- B12H10O24Zn in No. 14, r2SCAN+rVV10 optimized structure: G0W0@r2SCAN calculated E_gap 9.52 eV
- bismuth oxyiodate (BiO(IO3)) in No. 29: r2SCAN0 calculated E_gap 4.83 eV [expt.: optical gap 3.2 eV (powder, indirect, hydrothermal 24 h, 30 nm crystallites, diffuse reflectance Tauc plot)]
- spinel tricobalt tetrasulfide: vdW-DF3-opt2 calculated E_gap 0.00 eV
- CuMnO2 in No. 12, cell and ions relaxed in r2SCAN+U: PBEsol+DMFT at 600 K, paramagnetic calculated E_gap 1.40 eV
- cubic thallium manganese chloride: r2SCAN0 calculated E_gap 6.08 eV
- rhombohedral CsGeCl3 in R3m: r2SCAN0 calculated E_gap 3.94 eV
- coloradoite (mercury telluride): BLYP calculated E_gap 0.00 eV [expt.: band gap 0.0 eV (zincblende, 298 K, zero-gap, direct)]
- ferroelectric strontium bismuth niobate, geometry: r2SCAN: DD-r2SCANH with spin-orbit coupling calculated E_gap 4.19 eV [expt.: band gap 3.43 eV (orthorhombic)]
- zabuyelite (lithium carbonate) in No. 15: r2SCANh calculated E_gap 6.92 eV [expt.: optical gap 7.5 eV (roughly, between 7.1 and 7.6 eV by the onset's assumed shape, at 295 K, by reflection electron energy loss spectroscopy)]
- beryllium hexaaluminate (BeAl6O10) in No. 14: r2SCAN+D3 calculated E_gap 6.48 eV
- Ga4Se7Sn in No. 7, r2SCAN+rVV10 optimized structure: G0W0@r2SCAN, plus r2SCAN's shift by spin-orbit coupling calculated E_gap 2.99 eV [expt.: band gap 2.55 eV]
- CsCl-type cesium auride in No. 221: HSE06+D3 calculated E_gap 1.05 eV [expt.: optical gap 2.6 eV (CsCl type, 298 K)]
- orthorhombic BaI2 in Pnma: r2SCANh calculated E_gap 4.41 eV
- galaxite (manganese aluminate): r2SCAN0 calculated E_gap 5.95 eV
- spinel mercury chromium sulfide: LDA calculated E_gap 0.21 eV [expt.: optical gap 1.4 eV (spinel, 298 K)]
- D-type erbium(III) sulfide, geometry: r2SCAN: DD-RSH-CAM (remark: 4f levels left out) calculated E_gap 2.67 eV [expt.: band gap 2.58 eV (monoclinic, single crystal)]
- Bi2O6Sr in No. 162, geometry: r2SCAN: r2SCAN0 calculated E_gap 3.75 eV [expt.: optical gap 1.93 eV (diffuse reflectance)]
- strontium hydroxide (Sr(OH)2) in No. 62: vdW-DF3-opt2 calculated E_gap 4.08 eV
- layered LiVO2 in R-3m: HSE calculated E_gap 2.38 eV
- Bi2Ga4O9 in No. 55: optB86b-vdW calculated E_gap 2.86 eV [expt.: band gap 2.75 eV (powder)]
- strontium indate (SrIn2O4) in No. 62, geometry: r2SCAN: B3LYP calculated E_gap 3.80 eV [expt.: band gap 3.6 eV (tunnel structure)]
- Li2Mo2O5(SeO3)2 in Pmn21: MS2 calculated E_gap 2.64 eV
- vacancy-ordered double perovskite cesium tellurium iodide, r2SCAN+rVV10 optimized structure: HSE calculated E_gap 1.76 eV [expt.: optical gap 1.59 eV (approximate, UV-visible diffuse reflectance)]
- CdNa2S4Sn in No. 5, r2SCAN+rVV10 optimized structure: G0W0@PBE calculated E_gap 3.31 eV